tetragonal Al2In2CaBaTe8 (P422, No. 89), under biaxial strain of -3% in the (001) plane, other dimensions fixed | r²SCAN | calculated direct gap Eg,dir: 1.339 eV
monoclinic NbLaBa2O6 (C2/m, No. 12) | mTASK | calculated direct gap Eg,dir: 4.524 eV
trigonal SnCaSeO6 (P312, No. 149) | GW (G₀W₀@PBE) | calculated direct gap Eg,dir: 4.773 eV
monoclinic ZrS2Br2 (C2/m, No. 12), ε_biax = +1% in the (001) plane | r2SCAN+D3(BJ)-ATM | calculated direct gap Eg,dir: 1.713 eV
orthorhombic ZnHg3S2Te2 (Pmm2, No. 25) | HSE06 | calculated direct gap Eg,dir: 0.220 eV
rhombohedral SrBaAsI (R3m, No. 160), ε_biax = +0.8% in the (11-20) plane | HSE06 | calculated direct gap Eg,dir: 2.110 eV | strain energy per atom: 0.793 meV/atom | average of the two in-plane principal stresses (tension taken as positive): 0.400 GPa
lithium niobate-type TiMgO3 | SOGGA11-X | calculated direct gap Eg,dir: 7.517 eV; vs experiment: TiMgO3 (R-3): band gap 3.7 eV (298 K)
orthorhombic Al3InSb4 (Amm2, No. 38) | M11 | calculated direct gap Eg,dir: 5.201 eV
rhombohedral PbSrNa2Br6 (R3, No. 146) | TASK | calculated direct gap Eg,dir: 5.593 eV
rhombohedral Nb2NaKO6 (R3m, No. 160) | AM05 | calculated direct gap Eg,dir: 2.303 eV
trigonal AlGaSeS (P3m1, No. 156) | HSE06+D3(BJ) | calculated direct gap Eg,dir: 2.710 eV
β-As2Te3, ε_biax = -1.6% in the (0001) plane | HSE06+D3(BJ) | calculated direct gap Eg,dir: 0.373 eV | strain energy per atom: 4.567 meV/atom | average of the two in-plane principal stresses (tension taken as positive): -1.906 GPa; vs experiment: unstrained As2Te3 (monoclinic, C2/m): band gap 1.0 eV (0 K)
trigonal GaInBP3 (P3m1, No. 156), ε_biax = +1% in the (0001) plane | PBEsol | calculated direct gap Eg,dir: 0.172 eV
trigonal V2HfBaO8 (P-3m1, No. 164), ε_biax = -1% in the (10-10) plane | BEEF-vdW | calculated direct gap Eg,dir: 3.007 eV
KNa2POS3 (Cm), at 1 GPa | DD-PBE0 | calculated direct gap Eg,dir: 5.495 eV
trigonal AlScN2 (P3m1, No. 156), -0.75% [11-20] uniaxial strain | GLLB-SC | calculated direct gap Eg,dir: 5.710 eV
CuPt-ordered InAlP2 (R3m), at 6 GPa | GW (G₀W₀@PBEsol) | calculated direct gap Eg,dir: 2.712 eV; vs experiment: In0.5Al0.5P (zincblende random alloy, F-43m): smallest direct gap 2.6 eV (film, low-temperature optical absorption)
trigonal Al4In2Sb3As3 (P3m1, No. 156) | r²SCAN (remark: doubtful: the gap is so narrow that the bands may be crossed or inverted) | calculated direct gap Eg,dir: 0.134 eV
Ba2SiO4 (I4/mmm) | vdW-DF | calculated direct gap Eg,dir: 3.721 eV
rhombohedral HgCd4Te5 (R3m, No. 160) | HSE06 | calculated direct gap Eg,dir: 0.984 eV | hole effective mass mh* harmonically averaged over directions: 0.187 m0; vs experiment: HgCd4Te5 (alloy, F-43m): band gap 1.05 eV (300 K, optical transmission)
WO3 (Pbcn), at 12 GPa | HSE06 | calculated direct gap Eg,dir: 2.985 eV; vs experiment: WO3 (P21/c) at ambient pressure: smallest direct gap 3.5 eV (direct optical gap, photoelectrochemical)
KNaPb2Br6 (R3), +0.8% uniaxial strain along [1-100] | HSE06 | calculated direct gap Eg,dir: 3.538 eV
monoclinic PbMgSr2Te4 (P2/m, No. 10) | HSE06 | calculated direct gap Eg,dir: 2.596 eV
rhombohedral Lu4Ba3O9 (R3, No. 146), -0.75% [1-100] uniaxial strain | DD-r2SCANH | calculated direct gap Eg,dir: 6.070 eV; vs experiment: unstrained Lu4Ba3O9 (R3): band gap 5.64 eV (powder, diffuse reflectance)
CdZnS2 (P-4m2), -0.8% uniaxial strain along [001] | HSE06 | calculated direct gap Eg,dir: 2.389 eV
tetragonal Ba2OTe (P4/nmm, No. 129), +3% shear, axes [001] and [100] | PBEsol+D3(BJ) | calculated direct gap Eg,dir: 1.485 eV; vs experiment: unstrained Ba2OTe (P4/nmm): optical gap 3.0 eV (approximate value)
triclinic In2Mg2Ag2TeSe5 (P1, No. 1) | HSE06 | calculated direct gap Eg,dir: 1.222 eV
Na2PdO3 (C2/m) | HSE06 | calculated direct gap Eg,dir: 2.971 eV
monoclinic Al3InP3As (Pm, No. 6) | evGW0@r2SCAN | calculated direct gap Eg,dir: 2.628 eV
Mg2SnSiAs4 (I-4) | HSE06 | calculated direct gap Eg,dir: 1.840 eV | hole effective mass mh* harmonically averaged over directions: 0.290 m0 | polycrystalline shear modulus in the Voigt-Reuss-Hill approximation: 28.54 GPa | Young's modulus (Voigt–Reuss–Hill average): 73.75 GPa | elastic stiffness coefficient c11: 88.77 GPa | elastic stiffness coefficient c12: 43.70 GPa
Au2Al2Se3Te (C2) | DD-r2SCANH | calculated direct gap Eg,dir: 2.119 eV
GaAl5P5As (Cm) | LDA | calculated direct gap Eg,dir: 1.711 eV